Computed values

In experiments on BeAl2O4 (Pnma), the band gap is 9.0 eV (chrysoberyl, single crystal). Within r2SCANh, BeAl2O4 (Pnma) (on the r2SCAN structure) is found to have a theoretical smallest direct gap of 8.27 eV. As measured, ReSi1.75 (alloy, triclinic, P1) has a smallest direct gap of 0.36 eV (298 K, optical measurements). Within r2SCANh, Re4Si7 (Cm) is found to have a theoretical smallest direct gap of 0.60 eV. Experiment gives YN (Fm-3m) a smallest direct gap of 1.45 eV (powder, optical absorption edge). rock-salt YN (#225) was studied in LAK, where its theoretical smallest direct gap equals 1.23 eV. Within HSE06 hybrid DFT, K2AgIn3Se6 (C2/c) (on the r2SCAN+rVV10 structure) is found to have a theoretical smallest direct gap of 2.10 eV. Experimentally, GaAs (F-43m) has a band gap of 1.35 eV (direct). Within PBE0, GaAs is found to have a theoretical smallest direct gap of 1.88 eV. In experiments on CdTm2S4 (Fd-3m), the band gap is 2.4 eV (spinel). Within HSE06 hybrid DFT, CdTm2S4 thiospinel (remark: 4f levels left out) is found to have a theoretical smallest direct gap of 2.14 eV. Within r2SCANh, Mn2BaAs2 (#139) (r2SCAN-optimized structure) is found to have a theoretical smallest direct gap of 1.38 eV. Within r2SCANh, MnNa2Ge2Se6 (#140) (at the r2SCAN+rVV10 geometry) is found to have a theoretical smallest direct gap of 2.31 eV. When WAg2O4 (Pnn2) is measured, the optical gap is 3.22 eV (at an unstated temperature, on a commercial sample). WAg2O4 (#34) was studied in rVV10, where its theoretical smallest direct gap equals 1.32 eV. Experimentally, BAs (F-43m) has a smallest direct gap of 4.12 eV (zinc blende, 300 K, spectroscopic ellipsometry). Within G₀W₀@r2SCAN, cubic BAs (F-43m) (on the r2SCAN structure) is found to have a theoretical smallest direct gap of 4.29 eV. As measured, PbTlI3 (Cmcm) has an optical gap of 2.17 eV (at an unstated temperature, by optical absorption, on a single crystal). PbTlI3 (#63) was studied in optB88-vdW, where its theoretical smallest direct gap equals 2.06 eV. When I (Cmce) is measured, the band gap is 1.3 eV. Within B3LYP, orthorhombic I (remark: it relaxed far from the starting structure) is found to have a theoretical smallest direct gap of 2.54 eV. Experiment gives SmCsGeSe4 (P212121) a band gap of 2.2 eV. Within HSE06 hybrid DFT, SmCsGeSe4 (#19) (remark: 4f levels left out) is found to have a theoretical smallest direct gap of 2.65 eV. NbCuCs2Se4 (#70) was studied in r2SCAN-L, where its theoretical smallest direct gap equals 2.07 eV. Experimentally, Na2Ti3O7 (P21/m) has an optical gap of 3.7 eV (pristine, undoped, UV-vis diffuse reflectance). Within optB86b-vdW, Na2Ti3O7 (P21/m) is found to have a theoretical smallest direct gap of 3.14 eV. Within SCAN, pyrochlore Hf2La2O7 is found to have a theoretical smallest direct gap of 4.84 eV.